Compound	Symmetry	Case	Theory	Remark	Result	measured
H2INa	#11	-	SCAN+rVV10	doubtful	orientationally averaged effective hole mass (harmonic average) 1.271 mₑ	-
rock salt baria	#225	-	PBEsol	-	mean atomic volume 20.7 Å³ per atom	-
CGa2NV4	#164	-	SCAN+rVV10	doubtful: the average over energy may be far from the value at the Fermi level itself, and can even change the other way	mean density of states in a window of roughly ±0.2 eV centred on E_F 0.607 states/eV per atom	-
γ-InSe	R3m	+3.38% shear strain between [1-100] and [11-20]	vdW-DF2	without LO-TO splitting	ω_max(Γ) 195 cm⁻¹	unstrained InSe (gamma (layered), R3m): highest zone-centre phonon = 227 cm⁻¹ (Raman)
CaPt3Al2	P6/mmm	-	HSE06	-	compression modulus 145 GPa	-
ClLaO2Pb	#11	-	PBEsol	-	E_form -2.37 eV/atom	-
Cs2P2SO5	Imm2	+2% biaxial strain in the (001) plane	PBEsol	-	softest optical mode frequency at q = 0 (negative if unstable) -57.45 cm⁻¹; average high-frequency dielectric constant 2.402; zero-frequency electronic refractive index (directional average) 1.550	-
C2TaZr	#99	-	HSE06	doubtful: it includes the strain energy of another functional's geometry	E_form -0.89 eV/atom	-
AlAs4B2Ga	#6	-	PBEsol	-	orientationally averaged effective hole mass (harmonic average) 0.186 mₑ; modulus of rigidity (Hill average) 61.73 GPa; Young's modulus (Voigt–Reuss–Hill average) 151.0 GPa; largest normal-mode wavenumber at the simulation cell's Brillouin-zone center 635.5 cm⁻¹; Hill-averaged Poisson ratio 0.223; Vickers hardness H_V from an empirical formula 9.321 GPa	-
Al2SeS	P2/m	-	rVV10	-	electron effective mass m* 0.44 mₑ	-
MgS2Zn	#26	-	LDA	-	calculated band-gap energy 2.47 eV	-
TiPt2Cu	I4/mmm	-	EAM (force field)	without LO-TO splitting	ω_max(Γ) 273 cm⁻¹	-
Pb6CdSTe6	R3m	+1.5% biaxial strain in the (0001) plane, other dimensions held	HSE06	without LO-TO splitting	ω_max(Γ) 183 cm⁻¹	-
CSi3	#115	(001) biaxial strain, ε = -0.8%	r2SCAN	doubtful	ρ_ph(300 K) in the ab plane 50.22 uOhm cm; phonon resistivity ρ_ph parallel to c at T = 300 K 86.89 uOhm cm; electron-phonon coupling parameter 0.151; electron mean free path at 300 K 15.31 nm	-
SnTa2	#194	-	HSEsol+SOC	-	mean density of states in a window of roughly ±0.2 eV centred on E_F 0.559 states/eV per atom	-
InS2Sc	#166	-	MACE-MPA-0+D3(BJ) (machine-learned potential)	-	compression modulus 48 GPa	-
TaAu5	P4/mmm	-	HSEsol+SOC	-	mean atomic volume 16.8 Å³ per atom	-
HgAlSe	P-6m2	-	PBEsol	without LO-TO splitting	ω_max(Γ) 391 cm⁻¹	-
MgPb2Te4Zn	#160	-	PBE0	-	calculated min. direct gap 2.212 eV	-
MgPt6Cu	Fm-3m	-	SG4	without LO-TO splitting	ω_max(Γ) 304 cm⁻¹	-
CuZnZr	#187	-	r2SCAN	-	ρλ along the c-axis 5.504 10⁻¹⁶ Ω m²	-
molybdenum monoboride	#141	-	OFR2	-	mean density of states in a window of roughly ±0.2 eV centred on E_F 0.336 states/eV per atom	-
Ca2SrZn3	#123	-	WC	-	E_form -0.19 eV/atom	-
germanium ditelluride	#43	-	WC	-	mean atomic volume 34.9 Å³ per atom	-
Mo2GaC	C2/m	-	HSE06	-	E_form -0.05 eV/atom	-
Cr2SnGe3	Amm2	-	LDA	-	calculated band-gap energy 0.00 eV	-
Ag3Ga2InO6	#12	-	MACE-MPA-0 (machine-learned potential)	-	isotropic aggregate V_S 2.637 km/s; Debye temperature from elastic constants 370.1 K	-
AlBPSb	#156	(0001) biaxial strain, ε = +2%	SCAN0	-	calculated band-gap energy 2.12 eV	-
Sc2Hf2BiSb	I4mm	-	PET-OMat-S (machine-learned potential)	without LO-TO splitting	ω_max(Γ) 205 cm⁻¹	-
Co2Ge2NiPt	#25	-	HSE06	doubtful: the cell isn't fully relaxed	magnetic moment per atom 0.45 μB/atom	-
F2K3Rb3Te2	#69	-	r2SCAN+D3(BJ)-ATM	-	E_form -1.95 eV/atom	-
MgNi	#166	-	optB86b-vdW	-	mean atomic volume 14.4 Å³ per atom	-